Computed values

| crystal | space group | observed | theory | volume [Å3/atom] |
|---|---|---|---|---|
| AgCuP<sub>4</sub> | Pc, No. 7 | - | r²SCAN | 18 |
| B<sub>2</sub>CaHfO<sub>6</sub> | R-3, No. 148 | - | r²SCAN | 11 |
| Mn<sub>3</sub>O<sub>8</sub>Ti | Pm, No. 6 | - | r²SCAN+U | 10 |
| cubic LaAlO3 | Pm-3m | volume = 11.08 Å³/atom (diffraction) | HSE | 11 |
| As<sub>2</sub>CdZn | Pca2<sub>1</sub>, No. 29 | - | r²SCAN+rVV10 | 21 |
| Hg2SnSiP4 | I-4 | - | r²SCAN | 23 |
| AlAs<sub>2</sub>GaGeSi | P6<sub>3</sub>mc, No. 186 | - | r²SCAN+rVV10 | 22 |
| cubic Sc2HgSe4 | No. 227 | - | r²SCAN | 26 |
| Cs2Hg2CdSe3S | C2/m | - | r²SCAN | 33 |
| orthorhombic GeS | - | volume = 20.54 Å³/atom (diffraction) | optB86b-vdW | 20 |
| MgAl2Ti3O10 | Amm2 | - | HSE | 11 |
| Ca<sub>5</sub>MgSr<sub>4</sub>Te<sub>10</sub> | R-3m, No. 166 | - | r²SCAN | 34 |
| O<sub>32</sub>Sr<sub>2</sub>Th<sub>5</sub>V<sub>8</sub> | P-4, No. 81 | - | r²SCAN | 13 |
| CdO<sub>2</sub>Tl | P4/mmm, No. 123 | - | r²SCAN | 15 |
| CaCs<sub>2</sub>Te<sub>2</sub> | Cmc2<sub>1</sub>, No. 36 | - | r²SCAN+rVV10 | 49 |
| Mg<sub>7</sub>NiO<sub>8</sub> | P4/nmm, No. 129 | - | r²SCAN+U | 9 |
| N<sub>2</sub>TaW | P-6m2, No. 187 | - | r²SCAN | 10 |
| CsI<sub>6</sub>Pa | R-3m, No. 166 | - | r²SCAN+rVV10 | 48 |
| ScRhO3 | R3c | - | r²SCAN | 11 |
| Bi<sub>5</sub>Li<sub>3</sub>NiSr | P2<sub>1</sub>/m, No. 11 | - | r²SCAN+rVV10 | 25 |
| AcSn<sub>3</sub> | Fm-3m, No. 225 | - | r²SCAN | 30 |
| Co<sub>3</sub>FeO<sub>4</sub> | Pm-3m, No. 221 | - | r²SCAN | 10 |
| Si<sub>2</sub>Te<sub>3</sub> | R-3m, No. 166 | - | vdW-DF-cx | 26 |
| GaIn<sub>2</sub>Pb<sub>5</sub>Tl<sub>2</sub> | P4/mmm, No. 123 | - | GGA-PBEsol | 28 |
| O<sub>5</sub>Rb<sub>3</sub>Re | P2<sub>1</sub>2<sub>1</sub>2<sub>1</sub>, No. 19 | - | r²SCAN | 24 |
| AuRbSnTe<sub>3</sub> | Ibam, No. 72 | - | r²SCAN | 39 |
| Ge<sub>3</sub>O<sub>16</sub>SiTi<sub>4</sub> | P-42m, No. 111 | - | HSE | 11 |
| B<sub>4</sub>MgRu<sub>3</sub> | P6<sub>3</sub>/m, No. 176 | - | r²SCAN+rVV10 | 10 |
| AsNi<sub>3</sub>Sb<sub>2</sub>Sr | P4<sub>2</sub>/mmc, No. 131 | - | r²SCAN | 22 |
| Sc5Pt2Au3PbSn2Bi2 | Imm2 | - | HSE | 23 |
| Cs3Mo2N5 | R-3c | - | HSE | 23 |
| Al<sub>3</sub>Ca<sub>2</sub>Si<sub>5</sub> | Pm, No. 6 | - | r²SCAN | 21 |